Simulation summary

tetragonal lithium barium tantalum oxide (Li2BaTa2O7) in I4/mmm, uniaxial strain ε = +1.5% along [110] by vdW-DF-cx → m_e* 0.42 mₑ
orthorhombic niobium zirconium oxide (NbZr2O6) in Immm, biaxially strained by -1.6% in the (001) plane by DFT (PBE) → lattice parameter a 3.539 angstrom, length of lattice vector b 4.982 angstrom, lattice parameter c 10.97 angstrom, mass per unit volume 6.377 g/cm^3, nearest-neighbor distance averaged over all atoms 2.169 angstrom, shortest O–neighbor distance in the first coordination shell 2.150 angstrom
rhombohedral NiTiO3 (nickel titanium oxide) in R3c by DFT (PBEsol) → maximum site-projected spin moment 1.355 Bohr magnetons; vs experiment: NiTiO3 (R-3): ordered moment = 2.25 μB (powder, for Ni, neutron diffraction)
wurtzite InN in P63mc by PBE+D3(BJ) → cell volume per atom 16 Å³ per atom; vs experiment: volume = 15.39 Å³/atom (diffraction)
orthorhombic MoCTe in Cmc21 by PBE+D3(BJ) → lattice parameter a 2.958 angstrom, lattice parameter c 4.766 angstrom, mass per unit volume 7.914 g/cm^3, nearest-neighbor distance averaged over all atoms 2.200 angstrom
orthorhombic HfTa intermetallic in Cmmm by DFT (PBEsol) → D(E) averaged from about 0.2 eV below to about 0.2 eV above E_F 1.690 states/eV per atom, average v_F 4.033 10⁵ m/s
rhombohedral Li3NbTe3S in R3m by PBEsol+SOC → harmonic mean of the directional hole effective masses 0.919 mₑ
orthorhombic ruthenium nickel germanide (RuNiGe2) in Pmc21 by PET-OMat-S (machine-learned potential) → cell volume per atom 14 Å³ per atom